trigonal Y₂O₂S by GGA-PBEsol -> volumetric mass density 5.016 g cm⁻³, mean nearest-neighbour distance 2.367 Å, unit-cell parameter a 3.761 Å, length of lattice vector c 6.535 Å, mean Y-site bond distance (CN = 4) 2.253 Å; vs observed: density = 4.86 g/cm³, a = 3.78, c = 6.563 Å (hexagonal La2O3 type)
Li₂SbNbO₆ (No. 146) by GGA-PBEsol -> volumetric mass density 4.798 g cm⁻³, mean nearest-neighbour distance 1.978 Å, unit-cell parameter a 5.229 Å, length of lattice vector c 14.23 Å, mean Sb-site bond distance (CN = 6) 2.007 Å
WC-type HfN by GGA-PBEsol -> volumetric mass density 13.73 g cm⁻³, mean nearest-neighbour distance 2.276 Å, unit-cell parameter a 3.060 Å, length of lattice vector c 2.872 Å, closest interatomic contact involving hafnium 2.276 Å; vs observed: HfN (Fm-3m): density = 13840 kg/m³
NbHf₂LuO₈ (No. 35) by DFT-LDA -> volumetric mass density 8.517 g cm⁻³, mean nearest-neighbour distance 2.011 Å, unit-cell parameter a 6.745 Å, length of lattice vector b 6.831 Å, length of lattice vector c 6.371 Å, mean Lu-site bond distance (CN = 6) 2.170 Å
Ni₂IrSi₆ (No. 164) by GGA-PBE -> volumetric mass density 6.199 g cm⁻³, mean nearest-neighbour distance 2.370 Å, unit-cell parameter a 3.915 Å, length of lattice vector c 9.650 Å, mean Ir-site bond distance (CN = 8) 2.449 Å
HfPtSi (Pnma) by GGA-PBE -> volumetric mass density 13.62 g cm⁻³, mean nearest-neighbour distance 2.574 Å, unit-cell parameter a 6.601 Å, length of lattice vector b 3.911 Å, length of lattice vector c 7.586 Å, mean Pt-site bond distance (CN = 6) 2.648 Å; vs observed: a = 6.544, b = 3.88, c = 7.5 Å (X-ray diffraction, on the paper's own axes)
ZrSn3O8 (P2) by GGA-PBE -> volumetric mass density 6.377 g cm⁻³, mean nearest-neighbour distance 2.063 Å, unit-cell parameter a 4.876 Å, length of lattice vector b 5.806 Å, length of lattice vector c 5.293 Å, interaxial angle β in the conventional cell 91.04 °
RuZrCa₂O₆ (No. 225) by GGA-PBEsol -> volumetric mass density 4.902 g cm⁻³, mean nearest-neighbour distance 2.119 Å, unit-cell parameter a 7.933 Å, mean Ca-site bond distance (CN = 12) 2.805 Å
BiGe₂SbTe₅ (No. 156) by rev-vdW-DF2 -> volumetric mass density 6.702 g cm⁻³, mean nearest-neighbour distance 3.018 Å, unit-cell parameter a 4.303 Å, length of lattice vector c 17.21 Å, mean Bi-site bond distance (CN = 6) 3.166 Å
LiSbTe2 (Pmma) by GGA-PBEsol -> volumetric mass density 5.813 g cm⁻³, mean nearest-neighbour distance 2.983 Å
Cd₃Mg₂Te₅ (No. 44) by GGA-PBEsol -> volumetric mass density 5.056 g cm⁻³, mean nearest-neighbour distance 2.789 Å, unit-cell parameter a 4.573 Å, length of lattice vector b 22.84 Å, length of lattice vector c 6.440 Å, mean Cd-site bond distance (CN = 4) 2.803 Å
InYCa₂Se₅ (No. 36) by GGA-PBEsol -> volumetric mass density 4.997 g cm⁻³, mean nearest-neighbour distance 2.747 Å, unit-cell parameter a 4.054 Å, length of lattice vector b 17.58 Å, length of lattice vector c 12.66 Å, mean Ca-site bond distance (CN = 8) 3.145 Å
Fe₃C₄ (No. 227) by GGA-PBEsol -> volumetric mass density 5.568 g cm⁻³, mean nearest-neighbour distance 1.840 Å, unit-cell parameter a 8.012 Å, mean C-site bond distance (CN = 4) 1.927 Å
AlBAs2 (P-62m) by rev-vdW-DF2 -> volumetric mass density 3.925 g cm⁻³, mean nearest-neighbour distance 2.087 Å, unit-cell parameter a 6.534 Å, d_avg (As site to first-shell neighbours) 2.009 Å
LaYAl2O6 (Pm) by GGA-PBE -> volumetric mass density 4.958 g cm⁻³, mean nearest-neighbour distance 1.962 Å, unit-cell parameter a 5.936 Å, length of lattice vector b 3.321 Å, length of lattice vector c 6.470 Å, interaxial angle β in the conventional cell 97.23 °
rock-salt SnS by GGA-PBEsol -> volumetric mass density 5.320 g cm⁻³, mean nearest-neighbour distance 2.866 Å, unit-cell parameter a 5.731 Å, mean S-site bond distance (CN = 6) 2.866 Å; vs observed: a = 5.8 Å (NaCl type, 298 K); SnS (orthorhombic, Pnma): density = 5.08 g/cm³